Calculated properties

Compound, Symmetry, Case, Functional, Remark, Result, experiment
tetragonal Pt4Cu3 intermetallic, "I4/mmm, tetragonal", -, DFT (LDA), doubtful: it includes the strain energy of another functional's geometry, energy of formation -0.07 eV per atom, -
triclinic C16H4F6P2Se2, "P-1, triclinic", -, HSE12, -, mean electron mass 3.62 electron masses, -
hexagonal cesium silver gold sulfide (Cs6AgAuS2), "P-6m2, hexagonal", -, hybrid DFT (HSE06), -, theoretical smallest direct gap 2.348 eV, -
tetragonal WMo2SiN2, "P4mm, tetragonal", -, PET-OMat-S (machine-learned potential), -, lowest optical phonon at the zone centre (negative if imaginary) -66.02 cm⁻¹, -
hexagonal niobium aluminum nitride (Nb3AlN2), "P6_3/mmc, hexagonal", -, DFT-PBEsol, -, density of states within about 0.4 eV of the Fermi level 0.555 states/eV per atom; shear modulus (Hill average) 100.6 GPa; Young's modulus (Hill average) 262.1 GPa; elastic constant C11 326.8 GPa; elastic constant C12 177.2 GPa; elastic constant C13 156.9 GPa, -
monoclinic MgSnAs2O8, "C2/m, monoclinic", -, DFT-PBEsol, doubtful, hole mass (harmonic mean over directions) 1.928 m_e, -
orthorhombic yttrium cobalt telluride (Y4CoTe3), "Cmmm, orthorhombic", -, OFR2, -, density of states within about 0.2 eV of the Fermi level 0.522 states/eV per atom, -
monoclinic cadmium tin oxide (Cd2Sn3O8), "C2/m, monoclinic", -, DFT-PBEsol, -, lowest optical phonon at the zone centre (negative if imaginary) 88.73 cm⁻¹, -
tetragonal lanthanum cobalt germanide (LaCoGe), "P4/nmm, tetragonal", -2.25% biaxial strain in the (001) plane, rVV10, doubtful, energy relative to the unstrained cell 8.670 meV/atom, -
orthorhombic barium calcium oxide (BaCa3O4), "Cmmm, orthorhombic", -, DFT (r2SCAN), -, volume 15.8 Å³ per atom, -
CoAgBi6, R-3, on the lattice of CoAgSn6, BEEF-vdW, -, density of states within about 0.2 eV of the Fermi level 0.683 states/eV per atom, -
C7H6ClN3O4S2, P1, -, DFT (LDA), doubtful, mean electron mass 5.08 electron masses, -
C12H4P2Se2, P-1, at 2 GPa, HSE06+D3, -, longest distance from C to its first shell of neighbours 1.544 Å; change in volume -15.25 %, -
tetragonal Y2TeO6, "I-42m, tetragonal", -, rMS-RPBEl, -, volume 14.8 Å³ per atom, "Y2TeO6 (P212121): volume 13.08 Å³/atom (293 K, diffraction)"
monoclinic S2I, "C2/m, monoclinic", -, evGW0@r2SCAN, -, theoretical smallest direct gap 1.668 eV, -
tetragonal Mg4Sc5Ni intermetallic, "P4/mmm, tetragonal", +2% uniaxial strain along [001], DFT (r2SCAN), -, mean transverse strain -0.665 %, -
tetragonal platinum cobalt nickel germanide (Pt2CoNiGe2), "P-4m2, tetragonal", on the lattice of Pt2NiPdGe2, vdW-DF-C09, -, density of states within about 0.2 eV of the Fermi level 0.503 states/eV per atom, -
cubic lithium hafnium cobalt germanide (LiHfCoGe), "F-43m, cubic", -, WC, -, elastic constant C44 103.0 GPa; Poisson's ratio (Hill average) 0.256; longitudinal speed of sound in a polycrystal 5.155 km/s; transverse speed of sound in a polycrystal 2.954 km/s; elastic Debye temperature 412.3 K, -
Al6BAs7, R3m, +2.25% biaxial strain in the (0001) plane, hybrid DFT (HSE06), -, "theoretical smallest direct gap 0.903 eV; energy relative to the unstrained cell 11.56 meV/atom; mean in-plane stress, positive in tension 3.647 GPa", -
tetragonal Ti2Mo2Ru intermetallic, "I4/mmm, tetragonal", -, WC, -, density of states within about 0.2 eV of the Fermi level 0.499 states/eV per atom, -
tetragonal CaLiSeF, "P4/nmm, tetragonal", -, DD-PBE0, -, theoretical band gap 4.58 eV, -
orthorhombic AgAuAl intermetallic, "Cmcm, orthorhombic", -, EAM (force field), doubtful: it relaxed to a cell whose proportions differ from the given one's by over 8%, energy relative to the Fmm2 order -8.851 meV/atom, -
triclinic AgSb2Br12, "P-1, triclinic", +1.2% biaxial strain in the (001) plane, HSE06+D3(BJ), -, density of states within about 0.4 eV of the Fermi level 0.215 states/eV per atom, -
trigonal cesium thallium tin fluoride (CsTlSnF6), "P312, trigonal", -, hybrid DFT (HSE06), -, lattice constant a 6.628 Å; lattice constant c 5.726 Å; density 4.345 g/cm³; mean distance to the nearest neighbour 2.194 Å, -
trigonal In4Ga2Te3Se3, "P3m1, trigonal", +1.2% biaxial strain in the (0001) plane, HSE06+D3, -, theoretical band gap 0.77 eV, -
cubic strontium nickel oxide (Sr3NiO4), "Pm-3m, cubic", -, PBEsol+SOC, not the ground state, "largest spin moment on one atom 1.472 μB; largest orbital moment on one atom, in size 0.284 μB", -
trigonal hafnium cobalt nickel silicide (Hf3CoNi2Si3), "P3m1, trigonal", -, BLYP, doubtful: it includes the strain energy of another functional's geometry, energy of formation -0.38 eV per atom, -
hexagonal hafnium tantalum aluminum carbide (Hf3TaAl2C2), "P-6m2, hexagonal", -, DFT (r2SCAN), -, volume 15.8 Å³ per atom, -
CoNiC2, Pm, -, DFT-PBEsol, -, energy of formation 0.54 eV per atom, -
trigonal HfP2O6F2, "P-3m1, trigonal", -, vdW-DF-C09, -, theoretical band gap 4.68 eV, -
ScNi2Cd, Fm-3m, -, SevenNet-l3i5 (machine-learned potential), -, bulk modulus 124 GPa, -
KIn3Sb2Te2, P-4m2, -, DFT-PBEsol, -, volume 38.9 Å³ per atom, -